Computed values

## Cd3HgS3Se in Pm
SevenNet-l3i5 (machine-learned potential) results
remark: without LO-TO splitting
highest Γ-point phonon frequency: 262 1/cm

## Ta2Nb4CN2 in C2, #5, uniaxial strain ε = -1% along [001]
SCAN results
DOS within ~0.2 eV of EF: 0.305 states/eV per atom

## ordered Zr0.5Ti0.5Si in Pmmm, #47, at p = 8 GPa
DFT-PBEsol results
d_max from Zr to its first coordination shell: 2.844 angstrom
relative change in volume ΔV/V0: -5.340 %

## Y2O3 in P-42_1c, #114, +1.6% (110) biaxial strain
DFT-r2SCAN results
total energy per atom referenced to zero strain: 3.169 meV atom⁻¹
average in-plane normal stress (+ tensile, − compressive): 1.979 GPa

## Sr2HfMnO6 in P4/mmm, started as P4/mmm
DFT-PBEsol results
remark: not the ground state
mean atomic volume: 12.5 Å^3/atom

## AlW7 in P2/m, #10
DFT-PBEsol results
average of the 8 shortest interatomic distances from the Al site: 2.725 angstrom

## Ti3Cr3Al2C4 in P3m1, #156
DFT-PBE results
net magnetic moment μ: 0.27 Bohr magnetons per atom

## ordered Sc0.5Al0.5N in P3m1, #156, uniaxial strain ε = +2.4% along [11-20]
DFT-HSE06 results
theoretical minimum vertical band gap: 4.497 eV

## Hf2ZrS6 in C2/m, +3% biaxial strain in the (001) plane
PBE+D3(BJ) results
mean atomic volume: 22.6 Å^3/atom

## gamma-Li3VO4
PET-OMat-S+D3(BJ) (machine-learned potential) results
mean atomic volume: 10.7 Å^3/atom
lab value: Li3VO4 (Pmn21): volume 10.65 Å³/atom (diffraction)

## kyanite (Al2SiO5)
DFT-r2SCAN results
mean atomic volume: 9.2 Å^3/atom
lab value: volume 9.17 Å³/atom (diffraction)

## R-Nb2O5
DFT-PBE results
mean atomic volume: 14.4 Å^3/atom
lab value: volume 14.64 Å³/atom (diffraction)

## wurtzite GaAs in P6_3mc, #186
DFT-PBEsol results
longitudinal wave speed cL in a polycrystal: 4.901 km s⁻¹
S-wave velocity of the polycrystalline material: 2.803 km s⁻¹
θD^el: 325.9 K
lab value: GaAs (F-43m): longitudinal speed of sound 5.24 km/s, transverse speed of sound 3.35 km/s (single crystal, 300 K, piezoelectrically active shear mode); GaAs (zinc blende, F-43m): Debye temperature 360 K (calorimetric)

## Pb5C4Ge in R3m
PET-OMat-S (machine-learned potential) results
remark: doubtful: it includes the strain energy of another functional's geometry
formation energy per atom: 1.35 eV atom⁻¹

## MnFe2Ni2 in P4/mmm, #123
PET-OMat-S (machine-learned potential) results
shear modulus (VRH average): 82.62 GPa
Hill Young's modulus EH: 207.2 GPa
elastic constant C11: 276.3 GPa
elastic constant C12: 2.46 GPa
elastic constant C13: 123.2 GPa
elastic constant C33: 243.1 GPa

## Mn3PtN in P-4m2, #115
DFT (LDA) results
net magnetic moment μ: 0.00 Bohr magnetons per atom

## ordered MgS0.25Se0.75 in Cm, #8
DFT (LDA) results
mean atomic volume: 25.0 Å^3/atom

## ordered VS0.5Se1.5 in P-3m1, #164
DFT-HSE06 results
net magnetic moment μ: 0.33 Bohr magnetons per atom

## MoTe2, freestanding sheet
rSCAN results
ionisation energy: 5.11 eV

## rock-salt GaN in Fm-3m, -4.5% biaxial strain in the (001) plane, other dimensions held
DFT-PBE results
lowest zone-center optical phonon frequency (negative if imaginary): 138.2 1/cm

## NbMoSe4, freestanding sheet, under an in-plane biaxial strain of +1.6%
DFT-PBEsol results
mean nearest-neighbour (NN) spacing: 2.547 angstrom
thickness between the outermost atoms: 3.322 angstrom
shortest center-to-vertex distance in the Mo coordination polyhedron: 2.539 angstrom
d_max from Mo to its first coordination shell: 2.547 angstrom

## La2YAlO6 in R-3, #148
CHGNet 0.3.0 (machine-learned potential) results
mean atomic volume: 13.3 Å^3/atom

## K4Ag2AsBi in Amm2, #38, -1.5% (001) biaxial strain
DFT (LDA) results
theoretical minimum vertical band gap: 1.149 eV

## hexagonal close-packed Tc
DFT-PBEsol results
mean atomic volume: 14.0 Å^3/atom
lab value: volume 14.30 Å³/atom (diffraction)

## GeSb2S4 in R-3m, #166
MS2 results
DOS within ~0.2 eV of EF: 0.379 states/eV per atom

## chalcopyrite CuGaSe2, at p = 4 GPa
DFT-PBEsol results
theoretical electronic band gap: 0.36 eV
lab value: CuGaSe2 (chalcopyrite, I-42d) at ambient pressure: band gap 1.63 eV (298 K)

## CaMgTi2P4 in P4/mmm, #123
DFT-PBE results
bulk modulus B: 90 GPa

## ThRh2Si2 in I4/mmm, #139, -1.2% (100) biaxial strain
DFT-PBEsol results
DOS within ~0.2 eV of EF: 0.514 states/eV per atom
total energy per atom referenced to zero strain: 4.610 meV atom⁻¹
average in-plane normal stress (+ tensile, − compressive): -3.731 GPa

## ordered KCl0.5Br0.5 in R-3m, #166, +1% (0001) biaxial strain
DFT-PBEsol results
remark: without LO-TO splitting
highest Γ-point phonon frequency: 145 1/cm

## MoReS4 in Pm, #6, uniaxial [100] strain of +1%, laterally clamped
DFT-r2SCAN results
DOS within ~0.2 eV of EF: 0.508 states/eV per atom

## rock-salt AgBr in Fm-3m
revPBE results
mean atomic volume: 26.8 Å^3/atom
lab value: volume 24.04 Å³/atom (diffraction)

## MgTaNbO6 in P4_2nm, #102, +2.25% (001) biaxial strain
MACE-MPA-0+D3(BJ) (machine-learned potential) results
mean atomic volume: 12.0 Å^3/atom